According to HSE06 hybrid DFT, BaCuYSe3 [P21/m] (constrained to the BaCuBiSe3 lattice) has a calculated minimum vertical band gap of 1.566 eV.
Measurements on unstrained MgTe (F-43m) find a band gap of 3.5 eV (quoted in the Experimental column of Table 1). At the GW (G0W0 from r²SCAN) level, NiAs-type magnesium telluride (+1% (0001) biaxial strain) shows a calculated minimum vertical band gap of 3.029 eV.
At the HSE06 hybrid DFT level, GaO [Immm] (at 8 GPa) shows a calculated minimum vertical band gap of 3.689 eV.
At the GGA-PBEsol level, Sr2MgTeO6 [C2/m] (constrained to the Sr2PdTeO6 lattice) shows a calculated minimum vertical band gap of 2.232 eV.
At the HISS level, α-Zn2V2O7 [C2/c] (+0.75% shear strain between [010] and [100]) shows a calculated minimum vertical band gap of 4.801 eV.
According to DD-r²SCANH, Ruddlesden-Popper barium orthostannate [I4/mmm] ([100] axis strained by +4.5%, remaining dimensions unchanged) has a calculated minimum vertical band gap of 5.308 eV.
According to HSE06+D3(BJ), Sn3PtS6Se2 [P3m1] (+1.2% uniaxial deformation along [11-20]) has a calculated minimum vertical band gap of 2.129 eV.
At the r2SCAN meta-GGA level, Li2GeSe2Te [Imm2] shows a calculated minimum vertical band gap of 1.538 eV.